{"compound": "Li1 O3 Ru1", "space_group": "P2_1/m, no. 11", "method": "PBEsol", "lowest optical phonon at the zone centre (negative if imaginary) [cm⁻¹]": 60.69}
{"compound": "Sb2 Sc1 Y1", "space_group": "R-3m, no. 166", "method": "PBEsol", "bulk modulus [GPa]": 69}
{"compound": "211 MAX phase vanadium aluminium carbide", "system": "-1.5% biaxial strain in the (10-10) plane, other dimensions held", "method": "optPBE-vdW", "calculated band gap [eV]": 0.0, "lab value": "unstrained V2AlC (MAX phase, P63/mmc): band gap = 0 eV (a metal, no gap)"}
{"compound": "C1 Ni1 Y2 Zn1", "space_group": "P4/mmm, no. 123", "method": "r2SCAN", "formation energy [eV/atom]": -0.4}
{"compound": "Si7 Sn1", "space_group": "R3, no. 146", "system": "+3% biaxial strain in the (0001) plane", "method": "MACE-MPA-0 (machine-learned potential)", "volume [Å³/atom]": 21}
{"compound": "Br2 Li1 Rb1", "space_group": "Immm, no. 71", "system": "+0.75% uniaxial strain along [100]", "method": "r2SCAN", "lowest optical phonon at the zone centre (negative if imaginary) [cm⁻¹]": 27.06, "mean electronic relative permittivity": 2.599, "long-wavelength refractive index (mean over directions)": 1.612}
{"compound": "Pd3 W1", "space_group": "I4/mmm, no. 139", "method": "PET-OMAD-S (machine-learned potential)", "remark": "without LO-TO splitting", "highest zone-center phonon frequency [cm-1]": 214}
{"compound": "Ca3 O4 Zn1", "space_group": "Pm-3m, no. 221", "method": "rigid-ion Morse (force field)", "elastic Debye temperature [K]": 591.1}
{"compound": "Ag2 Cd1 Se1 Si1 Te3", "space_group": "Cm, no. 8", "system": "-2.4% biaxial strain in the (100) plane", "method": "HISS", "calculated band gap [eV]": 1.6}
{"compound": "Li7 O6 Ta1", "space_group": "R3, no. 146", "system": "-1.2% biaxial strain in the (0001) plane", "method": "r2SCAN", "lattice constant a [Å]": 5.450, "lattice constant c [Å]": 14.70, "density [g/cm³]": 4.290, "mean distance to the nearest neighbour [Å]": 1.897, "shortest distance from Ta to its first shell of neighbours [Å]": 1.984, "longest distance from Ta to its first shell of neighbours [Å]": 2.023}
{"compound": "Li2Cu", "space_group": "I4/mmm", "method": "HSE06", "calculated band gap [eV]": 0.0}
{"compound": "Ga5 In1 Sb6", "space_group": "R3, no. 146", "system": "-1% biaxial strain in the (0001) plane", "method": "r2SCAN", "energy relative to the unstrained cell [meV/atom]": 2.314, "mean in-plane stress, positive in tension [GPa]": -1.277}
{"compound": "Br1 I1 O1 Sr2", "space_group": "Ima2, no. 46", "method": "MACE-MPA-0 (machine-learned potential)", "volume [Å³/atom]": 31}
{"compound": "TiVW2N2", "space_group": "Imm2", "method": "LDA", "volume [Å³/atom]": 11}
{"compound": "Br5 Cl1 Hf2", "space_group": "Amm2, no. 38", "method": "rVV10", "formation energy [eV/atom]": -1.6}
{"compound": "chalcopyrite MgSnP2", "system": "+1.2% uniaxial strain along [110]", "method": "PBEsol", "lowest optical phonon at the zone centre (negative if imaginary) [cm⁻¹]": 81.17}
{"compound": "Cd2 Se2 Te1 Zn1", "space_group": "P3m1, no. 156", "method": "Stillinger-Weber (force field)", "volume [Å³/atom]": 28}
{"compound": "Cs1 O4 Rb2 Tc1", "space_group": "I-4, no. 82", "method": "r2SCAN-L", "calculated band gap [eV]": 1.2}
{"compound": "As2 Ba1 Cu2", "space_group": "P4/nmm, no. 129", "method": "HSE06", "density of states within about 0.2 eV of the Fermi level [states/eV per atom]": 0.313}
{"compound": "Cd1 Pb3 Se4 Sn2 Te2", "space_group": "C2, no. 5", "method": "r2SCAN", "volume [Å³/atom]": 30}
{"compound": "Ge1 Si3", "space_group": "P-4m2, no. 115", "system": "at 2 GPa", "method": "PBEsol", "volume [Å³/atom]": 20}
{"compound": "Cd1 Cu1 Ga2 La1", "space_group": "I-4m2, no. 119", "method": "PBEsol", "volume [Å³/atom]": 20}
{"compound": "Cu3N", "space_group": "Pm-3m", "method": "HSE06", "volume [Å³/atom]": 14, "lab value": "volume = 13.87 Å³/atom (diffraction)"}
{"compound": "LuScHf2Ge8", "space_group": "Cm", "method": "r2SCAN+SOC", "density of states within about 0.4 eV of the Fermi level [states/eV per atom]": 0.274}